Calculations on HgInGaTe4 [I-4] (+2.25% biaxial strain in the (001) plane) with PBE yield a lowest optical phonon at the zone centre (negative if imaginary) of 37.74 cm⁻¹.
Calculations on HfZrTi2Si4 [Pm] (+2% biaxial strain in the (010) plane) with PBEsol yield a longest distance from Zr to its first shell of neighbours of 2.966 Å and a strain normal to the (010) plane of -1.506 %.
Calculations on Pt3Al7 [Im-3m] with SevenNet-0 (machine-learned potential) yield a shear modulus (Hill average) of 20.02 GPa, a Young's modulus (Hill average) of 56.89 GPa, an elastic constant C11 of 165.0 GPa, an elastic constant C12 of 97.50 GPa, an elastic constant C44 of 13.92 GPa and a Poisson's ratio (Hill average) of 0.421.
With PBE, we obtain for NiFe [Pm-3m] a magnetic moment of 1.73 μB/atom. In the lab, Fe0.5Ni0.5 (alloy, Fm-3m) shows a saturation moment per atom of 1.69 μB (experimental value quoted from Swartzendruber et al.).
Calculations on TiCu2Al [P4/mmm] with EAM (force field) yield an elastic constant C44 of 63.57 GPa, a Poisson's ratio (Hill average) of 0.339, a longitudinal speed of sound in a polycrystal of 4.584 km/s, a transverse speed of sound in a polycrystal of 2.265 km/s and an elastic Debye temperature of 309.9 K.
With PBE+D3(BJ), we obtain for TaWS3Se [P3m1] a formation energy of -0.93 eV/atom.
With SevenNet-0 (machine-learned potential), we obtain for Ga3PAs2 [P3m1] (-0.75% biaxial strain in the (0001) plane) a volume of 22.5 Å³/atom.
Calculations on Au2CuSn3 [C2/m] (-3.6% biaxial strain in the (100) plane, other dimensions held) with r2SCAN yield a mean distance to the nearest neighbour of 2.639 Å, a shortest distance from Au to its first shell of neighbours of 2.588 Å and a longest distance from Au to its first shell of neighbours of 2.846 Å.
With LAK, we obtain for BaSrZr2O6 [Cmmm] (remark: doubtful: it includes the strain energy of another functional's geometry) a formation energy of -3.64 eV/atom.
Calculations on Ti2TaMo3 [Cmmm] (-2% biaxial strain in the (001) plane) with PET-OMAD-S (machine-learned potential) yield a volume of 15.5 Å³/atom.
With LAK, we obtain for Zr2GeO6 [P-3m1] an electron effective mass of 1.38 m_e.
Calculations on V4Zn5 [I4/mmm] (-0.8% biaxial strain in the (001) plane) with MACE-MPA-0 (machine-learned potential) yield an energy relative to the unstrained cell of 0.552 meV/atom and a mean in-plane stress, positive in tension of -0.793 GPa.
Calculations on In4Al3P3As4 [R3m] (-0.5% biaxial strain in the (0001) plane) with GFN1-xTB (tight binding) yield a volume of 24.3 Å³/atom.
With PET-OMAD-S (machine-learned potential), we obtain for NiAs-type MoN [P63/mmc] (+2% biaxial strain in the (0001) plane, other dimensions held) an energy relative to the unstrained cell of 17.37 meV/atom and a mean in-plane stress, positive in tension of 13.70 GPa.
Calculations on HfTi3Se8 [Cmmm] with PBEsol yield a magnetic moment of 0.11 μB/atom.
Calculations on Ga3Sb2N [Cc] with PBEsol yield a volume of 21.2 Å³/atom.
Calculations on T′-Pr2CuO4 [I4/mmm] (+0.5% biaxial strain in the (001) plane) with PBE yield a volume of 13.5 Å³/atom. Experimentally, unstrained Pr2CuO4 (I4/mmm) has a volume of 13.69 Å³/atom (diffraction).
Calculations on TaPtAl2 [Pmc21] (-2% uniaxial strain along [001]) with PBEsol yield a volume of 15.5 Å³/atom.
Calculations on ZrHfO4 [Pmmn] with r2SCAN yield a volume of 11.1 Å³/atom.
With r2SCAN, we obtain for CdHgTe2 [Pmc21] (+1.2% uniaxial strain along [100]) a calculated smallest direct gap of 0.282 eV.
Calculations on L12 Pt3Sn [Pm-3m] (at 2.5 GPa) with PBE yield a lowest optical phonon at the zone centre (negative if imaginary) of 87.36 cm⁻¹.
With PBE+D3(BJ), we obtain for MoWS4 [P-6m2] (+2% biaxial strain in the (0001) plane) a volume of 17.9 Å³/atom.
Calculations on Si6Ge3CSn2 [P1] (+1% biaxial strain in the (010) plane) with PET-MAD-S 1.6 (machine-learned potential) yield an energy relative to the unstrained cell of 2.193 meV/atom and a mean in-plane stress, positive in tension of 1.653 GPa.
Calculations on NaLiV4O8 [F-43m] with PBE yield a magnetic moment of 0.42 μB/atom.